Calculated properties

formula, space group, system, functional, remark, result, experiment
non-modulated tetragonal Ni2FeGa, -, -, r²SCAN, -, net magnetic moment μ 1.06 μ_B/atom, Ni2FeGa (orthorhombic martensite): saturation moment per atom = 0.792 μB (5 K)
RbMoSbO6, Ima2, -, HSE, -, calculated lowest direct bandgap 3.95 eV; calculated band gap with SOC 3.90 eV, -
LiAlAs4, F222, -, r2SCAN+rVV10, -, bulk modulus 38 GPa, -
MgCoFeO4, Imma, -, r²SCAN, -, bulk modulus 194 GPa, -
CaTi2O5, P21, -, HSE, -, heat of formation -3.20 eV/atom, -
Sc3In2N2, R-3m, -, r²SCAN, -, heat of formation -1.36 eV/atom, -
Mg2HgZnS4, I-42m, -, r²SCAN, -, net magnetic moment μ 0.00 μ_B/atom, -
lutetium monosilicide (LuSi), Pnma, -, r²SCAN, -, net magnetic moment μ 0.00 μ_B/atom, -
GdBi16ScAs6Te18, P1, -, r2SCAN+rVV10, -, shear modulus 19 GPa; Young's modulus E 48 GPa, -
Sr4Bi2ScInO12, P-1, -, r2SCAN+rVV10, -, mass per unit volume 6.71 g/cc; E_hull (compound itself excluded from the hull) 1 meV atom⁻¹; cohesion energy 5.18 eV/atom, -
CdZn3S4, I-42m, -, r²SCAN, -, ε_elec from r2SCAN 5.46, -
HfCdB, P-3m1, (0001) face, r²SCAN, "on (0001), next to Cd and Hf", r2SCAN dissociative adsorption energy of H2 (adjacent fragments) -0.56 eV, -
NaErPd6O8, Pm-3, -, r²SCAN, -, orientationally averaged coefficient of linear thermal expansion αL at 300 K from fully quasiharmonic r²SCAN calculations 7.6 10⁻⁶/K; fraction of the positive contribution to thermal expansion canceled by modes with negative Grüneisen parameters at 300 K (r2SCAN) 0.00 %, -
CrVO3, R32, -, r2SCAN+U, -, bulk modulus 229 GPa, -
FeOs, Pm-3m, (210) face, r²SCAN, -, γ_surf 3.15 J/m^2, -
Cs2Ca2HfNb2O10, P21/c, -, r²SCAN, -, mass per unit volume 5.64 g/cc; E_hull (compound itself excluded from the hull) 11 meV atom⁻¹; cohesion energy 6.19 eV/atom, -
BaW3ReN5, P4mm, (110) face, r2SCAN+rVV10, -, E_vac − EF 3.95 eV, -
Ir2Be, P-3m1, -, r2SCAN+rVV10, -, net magnetic moment μ 0.00 μ_B/atom, -
LiGaSi2O6, C2/c, -, r²SCAN, -, bulk modulus 130 GPa, -
CaGd2Mg2Si3O12, I41/acd, -, "an estimate of Ce³⁺'s light (PBEsol ΔSCF and a learned potential's force constants, scaled to measurement)", -, predicted energy of the 5d–4f luminescence of Ce³⁺ 2.15 eV, -
AgCd2AlS4, I-42m, -, DD-RSH-CAM with spin-orbit coupling, -, calculated E_gap 3.12 eV, -
Gd2ZrO5, Cmcm, -, r²SCAN, -, lowest optical phonon frequency at Γ 82 cm^-1, -
Tm6Ni3Zn2, Imm2, -, r²SCAN, 4f moments left out; the magnetic order is undecided, net magnetic moment μ 0.03 μ_B/atom, -
SmZnAsO, P4/nmm, -, r²SCAN, -, mass per unit volume 7.11 g/cc; E_hull (compound itself excluded from the hull) -72 meV atom⁻¹, -
Cu3Hg2Al3Te8, P-4, -, QSGW, -, minimum direct band gap (QSGW) 1.71 eV, -
Sc7ZrV7O28(CO4), Fmm2, -, HSE, -, calculated E_gap 3.76 eV, -
CsRbSi4O9, P63, -, r²SCAN, -, hole self-trapping energy 0.68 eV; separation between the STH level and the top of the valence band 2.14 eV, -
RbLaGeSeS3, P21, -, HSE, -, calculated E_gap 3.37 eV, -
Pb7CuTi15NbO40, Cm, (201) face, r²SCAN, -, γ_surf 0.76 J/m^2, -
GeSi15C16, Pm, (010) face, r2SCAN+rVV10, -, electron affinity at the semilocal level 3.50 eV; semilocal ionisation potential IP = E_vac − EV 5.91 eV, -
AcB6, Cmmm, -, r²SCAN, -, net magnetic moment μ 0.00 μ_B/atom, -
ScNbFeAl3, R-3m, (11-26) face, r²SCAN, -, γ_surf 1.91 J/m^2, -